We ran Stillinger-Weber (force field) on ordered Hg0.4Zn0.6Se0.4S0.2Te0.4 (P1) (P1 ordering, 59% unlike pairs) and found that its Hill shear modulus is 24.96 GPa, its aggregate Young's modulus Y (VRH) is 66.39 GPa, its max. Γ phonon freq. (computed cell) is 406.7 cm-1, its configurational energy relative to the ordered Cm structure containing 46% unlike pairs is 0.778 meV/atom, its polycrystalline Poisson's ratio ν (Hill average) is 0.330 and its polycrystalline longitudinal sound velocity is 3.870 km/s. When ordered ZrBr2.5Cl0.5 (Amm2) is calculated with HSE06+D3(BJ), the calculated VBM–CBM gap is 0.95 eV. We ran r2SCAN on MnAs2O6 (P-31m) (in the unit cell of MnSb2O6) and found that its largest single-site spin moment (m_max) is 4.616 Bohr magnetons. We ran MACE-MPA-0 (machine-learned potential) on Lu2ScAlO6 (C2/m) (-1.5% uniaxial strain along [010]) and found that its cell volume per atom is 11.2 A^3/atom. When SiC (silicon carbide) (P-4m2) (biaxially strained by -1% in the (001) plane) is calculated with N12, the cell volume per atom is 9.8 A^3/atom. Experiment gives unstrained SiC (R3m) a volume of 10.36 Å³/atom (diffraction). We ran HSE06 on Ag2MoTe4 (I-42m) and found that its calculated VBM–CBM gap is 0.66 eV. When Ni7Au2 (P-62m) is calculated with EAM (force field) (remark: without LO-TO splitting), the highest-frequency Γ mode without LO–TO splitting is 267 cm-1. When LaMnAl6 (P4/mmm) (no spin) is calculated with PBEsol, the cell volume per atom is 18.7 A^3/atom. We ran r2SCAN on BiSbO4 (Cmmm) and found that its bulk modulus K is 162 GPa. When Cu3Sn (P63/mmc) is calculated with PBEsol, the formation enthalpy is -0.03 eV per atom. Experimentally, Cu3Sn (orthorhombic Cu3Ti type, Pmmn) has a formation enthalpy of -32.8 kJ/mol, or -0.085 eV/atom. We ran r2SCAN on Ni5Ag3 (Fmmm) (ε_[100] = -1.2%, uniaxial) and found that its electronic density of states near the Fermi level (within about 0.2 eV) is 0.862 states/eV per atom, its spin polarisation of the electronic states near the Fermi level is -66.92 %, its largest single-site spin moment (m_max) is 0.663 Bohr magnetons, its strain-induced change in total energy is 1.045 meV/atom and its longitudinal stress in uniaxial tension (+) or compression (−) is -1.906 GPa. We ran r2SCAN on BiSb3S3Te3 (Imm2) (2 GPa) and found that its longest Te–X distance (X = first-shell neighbor) is 3.428 Å and its relative change in volume ΔV/V0 is -4.105 %. We ran r2SCAN on Au2SiSe3 (Cmc21) and found that its calculated density is 6.807 g cm⁻³, its average nearest-neighbor distance ⟨dNN⟩ is 2.341 Å, its lattice parameter a is 12.70 Å, its unit-cell parameter b is 8.229 Å, its unit-cell parameter c is 6.152 Å and its Au-site bond length averaged over the 4 nearest neighbours is 2.764 Å. We ran PET-OMat-S (machine-learned potential) on Ta3Ga4 (Immm) and found that its cell volume per atom is 16.5 A^3/atom. We ran r²SCAN+SOC on ordered BaMg0.75Zn0.25 (P4/mmm) (biaxially strained by +1.2% in the (001) plane) and found that its cell volume per atom is 40.1 A^3/atom. We ran HSE06 on Zr3SSe2Te3 (P3m1) (remark: doubtful: it includes the strain energy of another functional's geometry) and found that its formation enthalpy is -1.33 eV per atom.